BiTe (R-3m), ε_biax = +0.5% in the (0001) plane / PBE / volume 34 Å³ per atom [measured: unstrained BiTe (P-3m1): volume = 33.89 Å³/atom (diffraction)]
Li2Pd3SN8 (R-3m) / MACE-MPA-0 (machine-learned potential) / G_VRH 29.76 GPa / Hill-averaged Young's modulus 80.89 GPa / elastic modulus C11 133.0 GPa / elastic modulus C12 81.31 GPa / elastic modulus C13 62.43 GPa / elastic modulus C33 184.4 GPa
Au (Fm-3m) / optB86b-vdW / computed band gap Eg 0.0 eV [measured: band gap = 0 eV (a metal, no gap)]
Mn6GaSn (P-6m2), spins ferromagnetic / vdW-DF (remark: doubtful: it includes the strain energy of another functional's geometry) / ΔHf 0.3 eV/atom
Sn2ZrS3Se3, two-dimensional structure / LDA (remark: doubtful) / electron affinity (EA) 6.1 eV
ordered PbS0.2Te0.8 (R3m) / WC (remark: doubtful: it includes the strain energy of another functional's geometry) / ΔHf -0.2 eV/atom
monoclinic BiBaO3 (C2/m) / vdW-DF2 (remark: doubtful) / N(E) within ~0.2 eV of EF 0.132 states/eV per atom
ScNi2In2 (P4/nmm) / PBE / a-axis lattice constant 4.470 Å / unit cell dimension c 9.508 Å